Calculated properties

We ran PBEsol on AlCo2Nb (P4/mmm, tetragonal) and found that its a is 2.766 Å, its lattice constant c is 6.509 Å, its D_calc is 7.929 g/cc and its mean distance to the closest neighbouring atom is 2.497 Å.

We ran PBEsol on gamma-BrCu (F-43m, cubic) (P = 0.5 GPa) and found that its a is 5.573 Å, its D_calc is 5.505 g/cc, its mean distance to the closest neighbouring atom is 2.413 Å, its shortest Cu–X distance (X in the first shell) is 2.413 Å, its longest Cu–X distance (X = first-shell neighbor) is 2.413 Å and its volumetric strain is -0.842 %. When BrCu (zinc blende, F-43m) at ambient pressure is measured, a = 5.69 Å (300 K, X-ray diffraction). When BrCu (zincblende, F-43m) at ambient pressure is measured, the density is 5.169 g/cm³ (single crystal, 300 K, X-ray density).

When YVO4 (I41/amd) is calculated with PBEsol, the a is 7.108 Å, the lattice constant c is 6.246 Å, the D_calc is 4.290 g/cc and the mean distance to the closest neighbouring atom is 1.806 Å. When it is measured, a = 7.1, c = 6.27 Å (X-ray diffraction) and the density is 4.22 g/cm³ (298 K).

We ran PBEsol on ScInN2 (R3m) (+1.5% uniaxial strain along [11-20]) and found that its a is 3.476 Å, its lattice constant c is 16.79 Å, its D_calc is 5.264 g/cc, its mean distance to the closest neighbouring atom is 2.101 Å, its shortest Sc–X distance (X in the first shell) is 2.075 Å and its longest Sc–X distance (X = first-shell neighbor) is 2.109 Å.

When IrLaSi3 (I4mm, tetragonal) (biaxially strained by +1% in the (001) plane) is calculated with PBEsol, the a is 4.297 Å, the lattice constant c is 9.738 Å, the D_calc is 7.671 g/cc, the mean distance to the closest neighbouring atom is 2.533 Å, the shortest Si–X distance (X in the first shell) is 2.365 Å and the longest Si–X distance (X = first-shell neighbor) is 2.598 Å. Measurements on unstrained IrLaSi3 (I4mm) find a = 4.282, c = 9.838 Å (diffraction).

We ran PBEsol on cubic perovskite CdCsF3 (Pm-3m, cubic) and found that its a is 4.471 Å, its D_calc is 5.617 g/cc and its mean distance to the closest neighbouring atom is 2.421 Å. When it is measured, a = 4.465 Å (cubic perovskite) and the density is 5.639 g/cm³ (perovskite (cubic), 298 K, X-ray).

We ran PBEsol on zinc-blende BP (F-43m) (-3% uniaxial strain along [111]) and found that its a is 4.483 Å, its D_calc is 3.083 g/cc, its mean distance to the closest neighbouring atom is 1.916 Å, its shortest B–X distance (X in the first shell) is 1.916 Å, its longest B–X distance (X = first-shell neighbor) is 1.949 Å and its ⟨ε⊥⟩ is 0.316 %. When unstrained BP (F-43m) is measured, a = 4.538 Å. When unstrained BP (cubic, F-43m) is measured, the density is 2.9 g/cm³ (298 K).

We ran PBEsol on LuAuGe (P63mc) (at 8 GPa) and found that its a is 4.312 Å, its lattice constant c is 6.791 Å, its D_calc is 13.50 g/cc, its mean distance to the closest neighbouring atom is 2.658 Å, its shortest Lu–X distance (X in the first shell) is 2.856 Å and its longest Lu–X distance (X = first-shell neighbor) is 3.396 Å. When LuAuGe (P63mc) at ambient pressure is measured, a = 4.378, c = 7.114 Å (X-ray diffraction).